Computed values

With HSE12, we obtain for a (11-20) film of BaMgAu2 (about 14 Å thick (on the ordered crystal's own axes)) a computed band gap E_g of 0.00 eV.

Calculations on Ni-site Ag in CuAu-type NiPt (1 in 16) with SOGGA yield a density of states within about 0.4 eV of the Fermi energy of 1.498 states/eV per atom, a spin polarization near the Fermi level of -36.04 %, a total spin moment per cell of 16.18 μB and a max. atomic spin moment m_s of 0.768 μB.

With HSE12s, we obtain for the (100) surface of TaW5 (space group C2/m) (19.0 Å film) (remark: doubtful: it includes the strain energy of another functional's geometry) a surface energy per unit area of 4.59 J/m2.

Calculations on Ir3Rh3Co10 (space group C2) with DFT (r2SCAN) yield a heat of formation of 0.01 eV per atom.

With rev-vdW-DF2, we obtain for BaCaMg (space group I4mm) a density of states within about 0.4 eV of the Fermi energy of 0.983 states/eV per atom.

Calculations on Ba2RhNi (space group R3m) with BEEF-vdW yield a computed band gap E_g of 0.00 eV.

With DFT-PBEsol, we obtain for Al-site Rh in Ta3Al2C (space group P4132) (1 in 8) an energy of substitution of -1.10 eV.

With hybrid DFT (HSE06), we obtain for a (101)-oriented Au5Ag4Ge surface (space group P4/mmm) (5.7 Å film) (remark: doubtful) a vacuum work function of 4.65 eV.

With PET-OMat-S (machine-learned potential), we obtain for Cd2Hg2S2SeTe (space group Amm2) a volume of 29.9 Å3/atom.

With PET-OMat-S (machine-learned potential), we obtain for Ga-site Zn in alpha-Ga2O3 (space group R-3c) (1 in 16) an energy of substitution of 1.99 eV.

Calculations on a (100)-oriented orthorhombic EuF3 surface (9.9 Å film) with DFT-PBEsol yield a mean nearest-neighbor separation of 2.242 Å, a film thickness measured between the outermost atomic centers of 9.071 Å and a smallest interatomic separation of 2.186 Å.

Calculations on a (010)-oriented double perovskite Ca2ScSbO6 surface (5.6 Å film) with hybrid DFT (HSE06) yield a CBM depth below vacuum of 2.37 eV.

With HSE06+D3, we obtain for a sheet of TeO3 (space group C2/m) (3 layers) a computed band gap E_g of 4.28 eV. Experiment gives bulk TeO3 (VF3-type rhombohedral (phase I, beta-TeO3), R-3c) a band gap of 3.25 eV (powder).

With DFT (r2SCAN), we obtain for Ge-site Sn in BaNi2Ge (space group P63/mmc) (1 in 8) a unit cell dimension a of 4.166 Å, a cell parameter along the c axis of 11.10 Å, a ⟨d_NN⟩ (dopant site, 6-fold coordination) of 2.511 Å and a relative change in mean atomic volume of 1.746 %.

With PET-MAD-S 1.6 (machine-learned potential), we obtain for W2B3 (space group Imm2) a volume of 9.7 Å3/atom.

Calculations on a (100)-oriented CaCu2As2 surface (space group P4/nmm) (4.1 Å film) with DFT-PBEsol yield a density of states within about 0.2 eV of the Fermi energy of 0.481 states/eV per atom.

Calculations on Si-site Mn (site 5 of 8) in Si8Ge5Sn3 (space group P3m1) (1 in 24) with DFT-PBEsol (remark: doubtful: the moment doesn't fit the electron count, so bands are partly filled on this k-mesh) yield a total spin moment per cell of 3.5 μB and a max. atomic spin moment m_s of 3.128 μB.

With DFT (r2SCAN), we obtain for the (001) surface of Ti4Nb2Mo (space group P-1) (18.1 Å film) a surface energy per unit area of 2.27 J/m2.

With DFT (r2SCAN), we obtain for a neutral interstitial F atom in CaNbSi2O7 (space group C2) (33-atom cell, from the pure elements) an E_f of -3.81 eV.

Calculations on V4Pt5Pd (space group P4/mmm) with DFT (r2SCAN) yield a unit cell dimension a of 2.703 Å and a cell parameter along the c axis of 19.51 Å.

Calculations on a (001)-oriented TiGe surface (space group Cmcm) (16.5 Å film) with GAM yield a vacuum work function of 3.73 eV.

With hybrid DFT (HSE06), we obtain for a neutral Mg vacancy in MgYAu4Al2 (space group R-3m) (32-atom cell) a density of states within about 0.4 eV of the Fermi energy of 0.290 states/eV per atom.

Calculations on Te-site I (site 1 of 4) in TiMoTe4 (space group P-3m1) (1 in 24) with vdW-DF3-opt1 yield an energy of substitution of -0.76 eV.

Calculations on LaYGa2O6 (space group R32) with hybrid DFT (HSE06) yield a heat of formation of -2.78 eV per atom.

With DFT (r2SCAN), we obtain for a (100)-oriented Zn2Cr3O8 surface (space group C2/m) (9.5 Å film) an ionization energy of 5.91 eV.

With optB88-vdW, we obtain for a neutral Sn vacancy (site 2 of 6) in Sn6GeSi5 (space group Pm) (24-atom cell, from the pure elements) (remark: doubtful: it includes the strain energy of another functional's geometry) an E_f of 0.73 eV.

With HSE06+D3, we obtain for H3SeBr (space group R3m) a unit cell dimension a of 5.635 Å, a cell parameter along the c axis of 9.285 Å, a crystal density of 3.159 g/cm^3, a mean nearest-neighbor separation of 1.659 Å and an average distance d_avg from Se to the 3 nearest atoms of 1.513 Å.

Calculations on Ti-site Ag in Ti2Pd3 (space group C2/m) (1 in 12) with hybrid DFT (HSE06) yield a density of states within about 0.4 eV of the Fermi energy of 0.475 states/eV per atom.

With hybrid DFT (HSE06), we obtain for Se-site P (site 3 of 3) in Y6AuSe5 (space group C2/m) (6.67% P) a density of states within about 0.4 eV of the Fermi energy of 0.302 states/eV per atom.

Calculations on a (001)-oriented LaFeF6 surface (space group Fm-3m) (4.3 Å film) with DFT-PBEsol yield a max. atomic spin moment m_s of 3.890 μB.

Calculations on MgPb3S4 (space group R-3m) with DFT (LDA) (remark: doubtful: it includes the strain energy of another functional's geometry) yield a heat of formation of -0.78 eV per atom.

Calculations on a (100)-oriented Sr6InAl surface (space group I4/mmm) (11.4 Å film) with DFT-PBEsol yield a surface energy per unit area of 0.47 J/m2.